DFT results

r2SCAN+rVV10 predicts that SnSbAs (P4/nmm) has an E_f of 0.01 eV per atom. DFT (r2SCAN) gives ThMgSbN (P4/nmm) an E_f of -1.32 eV per atom. vdW-DF-cx gives W2MoB3 (Cmcm) an E_f of -0.44 eV per atom. vdW-DF-cx gives TeSe2 (P-3m1) an E_f of -0.03 eV per atom. DFT (PBEsol) gives Hf3TiO8 (P-43m) an E_f of -3.42 eV per atom. DFT (r2SCAN) gives AlSb (aluminum antimonide) (P6_3mc) an E_f of -0.27 eV per atom. When AlSb (F-43m) is measured, the formation enthalpy is -50.4 kJ/mol, or -0.2612 eV/atom (298 K, tabulated standard enthalpy). r2SCAN+rVV10 gives HgTe5 (P3_221) an E_f of -0.04 eV per atom. DFT (r2SCAN) predicts that GaAl4 (I4/mmm) has an E_f of 0.04 eV per atom. r2SCAN+rVV10 predicts that Ta3Se2 (I4/mmm) has an E_f of -0.59 eV per atom. r2SCAN+rVV10 predicts that MnAl2Sb2Te (P3m1) has an E_f of -0.31 eV per atom. DFT (r2SCAN) predicts that Cs4Re2O9 (P2_1) has an E_f of -1.97 eV per atom. hybrid DFT (HSE06) predicts that Na3TlPd10Se12 (Amm2) has an E_f of -0.61 eV per atom. hybrid DFT (HSE06) predicts that BaWNF5 (P21) has an E_f of -2.77 eV per atom. DFT (r2SCAN) predicts that Ba3Sr2In2Se6 (R-3m) has an E_f of -1.88 eV per atom. DFT (r2SCAN) predicts that NaZnSnSb (P2_12_12_1) has an E_f of -0.25 eV per atom. DFT (r2SCAN) gives VW3 (Fm-3m) an E_f of -0.09 eV per atom. r2SCAN+U predicts that LiNiCr(PO4)2 (Pc) has an E_f of -2.35 eV per atom. DFT (r2SCAN) gives KReN2 (P6_3/mmc) an E_f of -0.31 eV per atom. r2SCAN+rVV10 predicts that Na2BeSe2 (Ibam) has an E_f of -1.15 eV per atom. r2SCAN+rVV10 predicts that LaY4Te6 (Cmcm) has an E_f of -1.68 eV per atom. r2SCAN+rVV10 predicts that Cs3(P2O2F10)(PF6) (P-1) has an E_f of -2.85 eV per atom. DFT (r2SCAN) predicts that BaWC2 (Pnma) has an E_f of 0.03 eV per atom. r2SCANh predicts that MgCdZn2Si3As6S (P1) has an E_f of -0.43 eV per atom. DFT (r2SCAN) predicts that Ag2ZnSnS4 (I-4) has an E_f of -0.50 eV per atom.